DFT results

We ran HLE16 on potassium magnesium copper selenide (KMgCuSe₂) (space group P2/c, no. 13) (6 GPa) and found that its mean high-frequency relative permittivity is 4.231 and its n_avg (long-wavelength limit, mean over directions) is 2.057.
We ran GGA-PBEsol on ScAgSeTe (space group R-3m, no. 166) (1.5 GPa) (remark: doubtful) and found that its mean high-frequency relative permittivity is 13.99 and its n_avg (long-wavelength limit, mean over directions) is 3.741.
We ran r²SCAN+D3(BJ)-ATM on magnesium cadmium zinc selenide (MgCd₂Zn₃Se₆) (space group P3m1, no. 156) (same cell size and shape as MgCd₂Zn₃S₆) and found that its mean high-frequency relative permittivity is 6.030 and its n_avg (long-wavelength limit, mean over directions) is 2.455.
When K₂NaTiOF₅ (space group I4mm, no. 107) is calculated with r²SCAN+D3(BJ), the mean high-frequency relative permittivity is 2.245, the n_avg (long-wavelength limit, mean over directions) is 1.498 and the optical birefringence (extraordinary minus ordinary) is 0.051.
We ran GGA-PBEsol on rubidium sodium technetium oxide (Rb₂NaTcO₄) (space group I-4, no. 82) (remark: doubtful) and found that its mean high-frequency relative permittivity is 3.872 and its n_avg (long-wavelength limit, mean over directions) is 1.968.
We ran LDA on ZnHOF (space group Pmn21) and found that its mean high-frequency relative permittivity is 3.042 and its n_avg (long-wavelength limit, mean over directions) is 1.744.
We ran GGA-PBEsol on BaSrZnP2 (space group Cmc21) (remark: doubtful) and found that its mean high-frequency relative permittivity is 10.41, its direction-averaged lattice contribution to the thermal conductivity at 300 K is 1.975 W/mK, its isotopically pure lattice thermal conductivity κ_pure at 300 K, averaged over x, y and z is 1.986 W/mK and its n_avg (long-wavelength limit, mean over directions) is 3.227.
When ordered In₀.₄Al₀.₆P₀.₂As₀.₈ (space group I-4m2, no. 119) (sheared by +3.6% between the [001] and [100] axes) is calculated with GGA-PBEsol (remark: doubtful), the mean high-frequency relative permittivity is 10.99 and the n_avg (long-wavelength limit, mean over directions) is 3.315.
We ran HLE16 on calcium tin telluride (CaSnTe₂) (space group P4/mmm, no. 123) (remark: doubtful) and found that its mean high-frequency relative permittivity is 16.67 and its n_avg (long-wavelength limit, mean over directions) is 4.082.
When Ruddlesden-Popper Sr2TiO4 (space group I4/mmm) is calculated with r²SCAN+D3(BJ)-ATM, the mean high-frequency relative permittivity is 4.553, the n_avg (long-wavelength limit, mean over directions) is 2.134 and the optical birefringence (extraordinary minus ordinary) is -0.052. Measurements on it find an electronic permittivity of 4.5 (powder, infrared reflectivity fit).
When TiAs₂O₆F₂ (space group P-3m1, no. 164) is calculated with GGA-PBEsol, the mean high-frequency relative permittivity is 3.589, the n_avg (long-wavelength limit, mean over directions) is 1.895 and the optical birefringence (extraordinary minus ordinary) is -0.322.
We ran r²SCAN on magnesium cadmium mercury sulfide (MgCdHgS₃) (space group Imm2, no. 44) and found that its mean high-frequency relative permittivity is 5.618 and its n_avg (long-wavelength limit, mean over directions) is 2.370.
We ran GGA-PBEsol on SrPb5Te6 (space group C2/m) (at 4.5 GPa) (remark: doubtful) and found that its mean high-frequency relative permittivity is 23.57 and its n_avg (long-wavelength limit, mean over directions) is 4.854.
We ran r²SCAN on Ra₂AsPH₂ (space group Pm, no. 6) (remark: doubtful) and found that its mean high-frequency relative permittivity is 5.783 and its n_avg (long-wavelength limit, mean over directions) is 2.405.
We ran GGA-PBEsol on gallium telluride (Ga₂Te₃) (space group I4₁md, no. 109) ((001) plane strained biaxially by +0.75%) (remark: doubtful) and found that its mean high-frequency relative permittivity is 8.227 and its n_avg (long-wavelength limit, mean over directions) is 2.868.
When Na₆OSe₂ (space group P-3m1, no. 164) is calculated with PBEsol+D3(BJ), the mean high-frequency relative permittivity is 4.515, the n_avg (long-wavelength limit, mean over directions) is 2.125 and the optical birefringence (extraordinary minus ordinary) is 0.014.